Computed values

With rSCAN, we obtain for MgRhCo2C (P4/mmm, tetragonal) a net magnetic moment μ of 0.41 μB/atom.

With HSE, we obtain for PbCu2O3 (Cmmm, orthorhombic) (remark: doubtful: it includes the strain energy of another functional's geometry) a formation energy of -0.52 eV per atom.

With PET-MAD-S 1.6 (machine-learned potential), we obtain for Mo3Ru3Ga2 (R3m, rhombohedral) (+1% biaxial strain in the (0001) plane) an energy difference ΔE with respect to the unstrained lattice of 3.416 meV per atom and a half-trace of the in-plane stress tensor (compression negative) of 3.857 GPa.

With r²SCAN, we obtain for Cd3Ga3Si2SbO14 (P321, trigonal) (remark: doubtful: two programs disagree under PBEsol) a hole effective mass (harmonic mean over directions) of 3.381 m0.

With GGA-PBEsol, we obtain for Zn4MnSe4Te (I-4, tetragonal) (on the lattice of Cd4MnSe4Te) a C44 of 24.96 GPa, a maximum local spin moment of 4.434 μ_B, a νH of 0.165, a polycrystalline longitudinal sound velocity of 3.422 km s⁻¹, a transverse wave speed cT in a polycrystalline solid of 2.168 km s⁻¹ and a Debye temperature from elastic wave velocities of 233.1 K.

With GGA-PBEsol, we obtain for Au8Ag3 (C2/m, monoclinic) (-3% biaxial strain in the (001) plane) an electronic DOS in a window of about ±0.4 eV centered on the Fermi energy of 0.266 states/eV per atom, an energy difference ΔE with respect to the unstrained lattice of 13.18 meV per atom and a half-trace of the in-plane stress tensor (compression negative) of -4.018 GPa.

Calculations on Mo2CrTaN4 (P-3m1, trigonal) with HSE yield a mean atomic volume of 9.6 Å³ per atom.

With MS-B86bl, we obtain for Au2PSe (R-3m) an electronic DOS in a window of about ±0.2 eV centered on the Fermi energy of 0.467 states/eV per atom and a Fermi velocity averaged over the Fermi surface of 8.169 10⁵ m/s.

Calculations on scheelite-type CaWO4 (+4.5% shear strain between [110] and [001]) with r²SCAN yield a median energy of optical transitions of 8.793 eV, an energy difference ΔE with respect to the unstrained lattice of 2.817 meV per atom and a tangential stress of 1.512 GPa.

With GGA-PBEsol, we obtain for BaVS3 (Pm-3m, cubic) a mean atomic volume of 20.4 Å³ per atom. In the lab, BaVS3 (P63/mmc) shows a volume of 21.97 Å³/atom (diffraction).

With r2SCAN+rVV10, we obtain for MnGe (P6/mmm, hexagonal) (spins alternating (0001) planes) a calculated Eg of 0.00 eV. In experiments on MnGe (P213), the band gap is 0 eV (a metal, no gap).

With GGA-PBEsol, we obtain for FeCoAl2 (P4/mmm) a polycrystalline longitudinal sound velocity of 7.508 km s⁻¹, a transverse wave speed cT in a polycrystalline solid of 4.349 km s⁻¹ and a Debye temperature from elastic wave velocities of 639.1 K.

With GGA-PBEsol, we obtain for Nb2O5 (Pmma, orthorhombic) (-1% biaxial strain in the (001) plane) a mean atomic volume of 12.2 Å³ per atom. Measurements on unstrained Nb2O5 (C2/c) find a volume of 11.91 Å³/atom (diffraction).

With HSE, we obtain for CdI2-type FeBr2 (spins parallel) (remark: doubtful: the run may have ended in a false, metastable or unconverged electronic or spin state) a calculated Eg of 0.00 eV.

Calculations on Mg3Al3Si2TaO14 (P321, trigonal) with GGA-PBEsol yield a calculated Eg of 4.28 eV.

With LDA, we obtain for Zr2GeC MAX phase (P6_3/mmc, hexagonal) an electronic DOS in a window of about ±0.2 eV centered on the Fermi energy of 0.350 states/eV per atom.

With SevenNet-l3i5 (machine-learned potential), we obtain for In2BSbAs2 (Imm2) a bulk elastic modulus of 49 GPa.

With BLYP, we obtain for Sc6CrIr5 (Immm, orthorhombic) a net magnetic moment μ of 0.26 μB/atom.

With r²SCAN, we obtain for ordered Ta0.1Nb0.9 (P4/mmm, tetragonal) a mean atomic volume of 18.0 Å³ per atom.

Calculations on V5RhIn2 (P-4m2, tetragonal) (+4.5% shear strain between [100] and [001]) with r²SCAN yield a mean nearest-neighbor separation of 2.513 Å, a smallest first-neighbour distance of rhodium of 2.491 Å and a longest Rh–X distance (X = first-shell neighbor) of 3.104 Å.

Calculations on Zr2SnS6 (P-3m1, trigonal) with B3LYP yield a calculated Eg of 2.13 eV.

Calculations on C2As2F12N2Te4 (P2_1/c, monoclinic) (at 2 GPa) with LDA (remark: doubtful) yield a hole effective mass (harmonic mean over directions) of 3.082 m0.

With HSE, we obtain for Sc3Ni2Al (P4/mmm, tetragonal) (remark: doubtful) a C11 of 183.5 GPa and a C12 of 51.96 GPa.

With revTPSS, we obtain for Ba2GaFe3O8 (P3, trigonal) (remark: not the ground state; doubtful: it includes the strain energy of another functional's geometry) a formation energy of -1.71 eV per atom.